Ag₅Cu₃ [No. 123] (uniaxial [110] strain of -1.5%) was studied in r²SCAN, where its cell volume per atom equals 15 Å³ per atom.
Au₂SrSnCl₆ [No. 148] was studied in r²SCAN, where its mh* (harmonic average over directions) equals 2.463 m₀ and its highest zone-center phonon frequency of the computed cell equals 237.6 cm-1.
Within GGA-PBEsol, W₃VCN [No. 44] is found to have a cell volume per atom of 12 Å³ per atom.
Within HSE, LaHgHfAs₃ [No. 11] is found to have a cell volume per atom of 23 Å³ per atom.
Pb₄ZnS₄Se [No. 160] was studied in GGA-PBEsol, where its formation energy from the elements equals -0.5 eV/atom.
PbSb2S4 [R-3m] was studied in r2SCAN+rVV10+SOC, where its cell volume per atom equals 25 Å³ per atom.
Within rVV10, DyGeTe₃ [No. 162] is found to have a theoretical density of 6.004 g cm⁻³, a mean distance to the closest neighbouring atom of 2.722 angstrom, a cell length a of 7.348 angstrom, a c-axis lattice parameter of 7.310 angstrom and an average distance from the Dy site to its 6 nearest neighbors of 3.152 angstrom.
Within GGA-PBEsol, B2 ScAg [Pm-3m] is found to have an electronic DOS in a window of about ±0.4 eV centered on the Fermi energy of 1.008 states/eV per atom, a GH of 33.84 GPa, an isotropic Young's modulus in the Voigt–Reuss–Hill (VRH) scheme of 90.42 GPa, an elastic tensor component C11 of 118.2 GPa, an elastic tensor component C12 of 78.68 GPa and an elastic tensor component C44 of 48.54 GPa.
BeHgMg2S4 [R3m] was studied in GGA-PBEsol, where its cell volume per atom equals 21 Å³ per atom.
Within GGA-PBEsol, Al₃P₂As [No. 156] is found to have an average electron effective mass of 0.32 m₀.
2H-CuAlO2 [P63/mmc] was studied in HSE, where its computed energy gap equals 3.5 eV.
Within r²SCAN, GaGeP [No. 156] (remark: without LO-TO splitting) is found to have a highest Γ-point phonon frequency of 378 cm-1.
GaInAsSb [No. 156] was studied in PET-MAD-S 1.6 (machine-learned potential), where its softest optical mode frequency at q = 0 (negative if unstable) equals 26.63 cm-1.
Within optB88-vdW, Zr₃TiTa₄Si₄ [No. 107] (remark: doubtful: it includes the strain energy of another functional's geometry) is found to have a formation energy from the elements of -0.6 eV/atom.
Within r2SCAN+D3(BJ), InGa₄AsBi₄ [No. 160] is found to have an electronic DOS in a window of about ±0.2 eV centered on the Fermi energy of 0.107 states/eV per atom.
Within r²SCAN, Nb₄Rh [No. 87] is found to have a theoretical density of 9.208 g cm⁻³, a mean distance to the closest neighbouring atom of 2.796 angstrom, a cell length a of 7.183 angstrom, a c-axis lattice parameter of 3.317 angstrom and an average distance from the Nb site to its 8 nearest neighbors of 2.813 angstrom.
Ta₂Al₃Pb [No. 69] was studied in GGA-PBEsol, where its electronic DOS in a window of about ±0.2 eV centered on the Fermi energy equals 0.370 states/eV per atom, its GH equals 42.78 GPa, its isotropic Young's modulus in the Voigt–Reuss–Hill (VRH) scheme equals 112.6 GPa, its Poisson's ratio (Hill) equals 0.316, its aggregate compressional wave velocity VP equals 4.400 km/s and its isotropic aggregate VS equals 2.281 km/s.
Within r²SCAN, Mg₂CdZnS₄ [No. 160] is found to have a computed energy gap of 1.5 eV.
MgY₂ScN [No. 123] was studied in LDA (remark: without LO-TO splitting), where its highest Γ-point phonon frequency equals 447 cm-1.
ordered Ge₀.₇₅Si₀.₂₅ [No. 164] was studied in r²SCAN, where its cell volume per atom equals 22 Å³ per atom.
Within GFN1-xTB (tight binding), CuAgHgI4 [I-4] is found to have a bulk modulus B0 of 14 GPa.
Sr₄PbSe₅ [No. 87] (keeping the Sr₄PbS₅ lattice) was studied in r²SCAN, where its softest optical mode frequency at q = 0 (negative if unstable) equals 54.82 cm-1, its average high-frequency dielectric constant equals 6.315, its direction-averaged n(0) equals 2.513 and its optical anisotropy Δn (ne − no) equals 0.257.
Within GGA-PBEsol, Sn₂AsSe [No. 166] (keeping the Sn₂AsTe lattice) is found to have a softest optical mode frequency at q = 0 (negative if unstable) of -50.77 cm-1.
CuY₃N [No. 221] was studied in r²SCAN, where its electronic DOS in a window of about ±0.2 eV centered on the Fermi energy equals 1.276 states/eV per atom, its GH equals 35.67 GPa, its isotropic Young's modulus in the Voigt–Reuss–Hill (VRH) scheme equals 94.20 GPa, its elastic tensor component C11 equals 130.3 GPa, its elastic tensor component C12 equals 66.11 GPa and its elastic tensor component C44 equals 38.26 GPa.
Within r²SCAN, In₃GaSbAs₃ [No. 156] (remark: without LO-TO splitting) is found to have a highest Γ-point phonon frequency of 241 cm-1.
KNa₂TlCl₄ [No. 10] was studied in HSE03, where its cell volume per atom equals 28 Å³ per atom.
PtPb₂ [No. 225] was studied in r²SCAN, where its theoretical density equals 13.13 g cm⁻³, its mean distance to the closest neighbouring atom equals 2.926 angstrom, its cell length a equals 6.756 angstrom and its average distance from the Pb site to its 4 nearest neighbors equals 2.926 angstrom.
Within GGA-PBEsol, Mo₂Ru₃Al [No. 123] is found to have a cell volume per atom of 14 Å³ per atom.
Within HSE06+D3(BJ), HgS [No. 5] is found to have a cell volume per atom of 23 Å³ per atom. In experiments on HgS (F-43m), the volume is 25.05 Å³/atom (diffraction).
Within r2SCAN+D3(BJ), Sn₂PtS₄Se₂ [No. 12] (biaxially strained by -0.5% in the (100) plane) is found to have a cell length a of 13.14 angstrom, a unit-cell edge length b of 3.666 angstrom, a c-axis lattice parameter of 8.803 angstrom, a theoretical density of 5.832 g cm⁻³, a mean distance to the closest neighbouring atom of 2.483 angstrom and a min. S–1NN distance of 2.388 angstrom.
HfTaWMo [No. 35] was studied in GGA-PBEsol, where its bulk resistivity at room temperature equals 16 uOhm cm.
GaAl₅P₅As [No. 8] (under 3 GPa pressure) was studied in GGA-PBEsol, where its softest optical mode frequency at q = 0 (negative if unstable) equals 74.74 cm-1, its average high-frequency dielectric constant equals 8.816 and its direction-averaged n(0) equals 2.969.